Calculated properties

Compound & Symmetry & Case & Functional & Remark & Result & experiment \\
\hline
tetragonal RuTaVW & #99 & - & r2SCAN & - & density of states within about 0.2 eV of the Fermi level 0.418 states/eV per atom; mean Fermi velocity 3.553 10⁵ m/s & - \\
hexagonal ScZn3 & #194 & - & SCAN+rVV10 & - & density of states within about 0.2 eV of the Fermi level 0.434 states/eV per atom & - \\
monoclinic I4NbZn & #12 & in the NbCdI4 lattice & r2SCAN+D3(BJ) & - & density of states within about 0.2 eV of the Fermi level 0.753 states/eV per atom & - \\
trigonal AgCaPd2Zn2 & #164 & - & r2SCAN+rVV10 & - & density of states within about 0.2 eV of the Fermi level 0.374 states/eV per atom & - \\
rhombohedral GeOTi2 & #166 & - & r2SCAN & - & density of states within about 0.2 eV of the Fermi level 0.696 states/eV per atom; mean Fermi velocity 3.016 10⁵ m/s; Drude plasma energy (mean over directions) 4.175 eV; Drude plasma energy (in the basal plane) 4.694 eV; resistivity times mean free path, ρλ (mean over directions) 11.54 10⁻¹⁶ Ω m²; resistivity times mean free path, ρλ (in the basal plane) 9.403 10⁻¹⁶ Ω m² & - \\
tetragonal CGdSn & #129 & - & PBEsol & - & density of states within about 0.2 eV of the Fermi level 0.606 states/eV per atom; largest spin moment on one atom 6.787 μB & - \\
C15 Cr2Nb & - & biaxially strained by +1.5% in the (001) plane, cell otherwise fixed & PBEsol & - & density of states within about 0.2 eV of the Fermi level 1.178 states/eV per atom; energy relative to the unstrained cell 9.731 meV/atom; mean in-plane stress, positive in tension 7.431 GPa & - \\
orthorhombic Rh5Ta3 & #65 & (001) biaxial strain, ε = +0.8% & PBEsol & - & density of states within about 0.2 eV of the Fermi level 0.821 states/eV per atom; energy relative to the unstrained cell 1.722 meV/atom; mean in-plane stress, positive in tension 2.257 GPa & - \\
cubic CuPdTiY & #216 & - & MS1 & - & density of states within about 0.2 eV of the Fermi level 0.883 states/eV per atom; mean Fermi velocity 3.395 10⁵ m/s; spin polarisation near the Fermi level 15.17 %; largest spin moment on one atom 0.616 μB & - \\
tetragonal GaMg4Pd & #97 & - & LDA & - & density of states within about 0.2 eV of the Fermi level 0.333 states/eV per atom & - \\
tetragonal Fe2Hf3Ni & #123 & uniaxially strained by +2% along [100] & HSE06 & - & density of states within about 0.2 eV of the Fermi level 0.593 states/eV per atom; energy relative to the unstrained cell 4.022 meV/atom; uniaxial stress, positive in tension 4.255 GPa & - \\
Nb2CSi & P63/mmc & - & PBEsol+SOC & - & density of states within about 0.2 eV of the Fermi level 0.352 states/eV per atom & - \\
Y4SiSeS2 & P2/m & - & optB88-vdW & - & density of states within about 0.2 eV of the Fermi level 0.339 states/eV per atom & - \\
W & Pm-3n & - & WC & doubtful & density of states within about 0.2 eV of the Fermi level 0.364 states/eV per atom & - \\
rhombohedral CoCuRu2 & #166 & - & AM05 & - & density of states within about 0.2 eV of the Fermi level 1.179 states/eV per atom; mean Fermi velocity 3.492 10⁵ m/s; spin polarisation near the Fermi level 4.22 %; largest spin moment on one atom 0.989 μB & - \\
orthorhombic HfNTa & #65 & in the HfZrN lattice & r2SCAN-L & - & density of states within about 0.2 eV of the Fermi level 0.547 states/eV per atom & - \\
rhombohedral bismuth ferrite (BiFeO3) & #167 & - & PBEsol & - & density of states within about 0.2 eV of the Fermi level 0.601 states/eV per atom; spin polarisation near the Fermi level -67.02 %; largest spin moment on one atom 2.649 μB & BiFeO3 (R3c): ordered moment 3.75 μB (for Fe) \\
orthorhombic SnTi2 & #65 & - & WC & - & density of states within about 0.2 eV of the Fermi level 1.107 states/eV per atom & - \\
rhombohedral Bi2Ga5PSb2 & #160 & - & HSE06 & - & density of states within about 0.2 eV of the Fermi level 0.036 states/eV per atom & - \\
D03 Fe3Ge & - & (110) biaxial strain, ε = +3% & PBEsol & - & density of states within about 0.2 eV of the Fermi level 0.805 states/eV per atom; mean Fermi velocity 2.856 10⁵ m/s; spin polarisation near the Fermi level -22.53 %; largest spin moment on one atom 2.578 μB; energy relative to the unstrained cell 23.08 meV/atom; mean in-plane stress, positive in tension 9.953 GPa & unstrained Fe3Ge (Pm-3m): ordered moment 2.2 μB (for Fe, by magnetisation measurements) \\
tetragonal BiOPb4Sb & #107 & - & mBEEF & - & density of states within about 0.2 eV of the Fermi level 0.208 states/eV per atom & - \\
cubic AgCuSnZr & #216 & - & HSE06 & - & density of states within about 0.2 eV of the Fermi level 0.388 states/eV per atom; mean Fermi velocity 5.106 10⁵ m/s & - \\
tetragonal dibarium nitride (Ba2N) & #129 & - & WC & - & density of states within about 0.2 eV of the Fermi level 0.571 states/eV per atom & - \\
trigonal CoO6PbRu & #149 & at p = 6 GPa & LDA+U & - & density of states within about 0.2 eV of the Fermi level 0.602 states/eV per atom; spin polarisation near the Fermi level 24.15 %; largest spin moment on one atom 0.633 μB & - \\
tetragonal B2Ta3 & #127 & - & r2SCAN & - & density of states within about 0.2 eV of the Fermi level 0.261 states/eV per atom & - \\
tetragonal AgAu2In2Sn & #115 & (001) biaxial strain, ε = -1.5% & HSE06 & - & density of states within about 0.2 eV of the Fermi level 0.275 states/eV per atom; mean in-plane stress, positive in tension -1.020 GPa & - \\
tetragonal AuIrNiTa & #119 & - & AM05 & - & density of states within about 0.2 eV of the Fermi level 0.446 states/eV per atom; mean Fermi velocity 4.508 10⁵ m/s & - \\
monoclinic PtSe4Sn & #10 & - & MGGAC & - & density of states within about 0.2 eV of the Fermi level 0.237 states/eV per atom & - \\
rhombohedral AgAu3Zn4 & #166 & - & HSE06 & - & density of states within about 0.2 eV of the Fermi level 0.216 states/eV per atom & - \\
IrPtSi2 & Pmn21 & - & AM05 & - & density of states within about 0.2 eV of the Fermi level 0.133 states/eV per atom & - \\
tetragonal Ir2NiPt & #119 & - & rMS-RPBEl & - & density of states within about 0.2 eV of the Fermi level 1.127 states/eV per atom; mean Fermi velocity 3.481 10⁵ m/s & - \\
orthorhombic Hf2PdPt & #38 & - & HSE06 & - & density of states within about 0.2 eV of the Fermi level 0.441 states/eV per atom; mean Fermi velocity 4.098 10⁵ m/s & - \\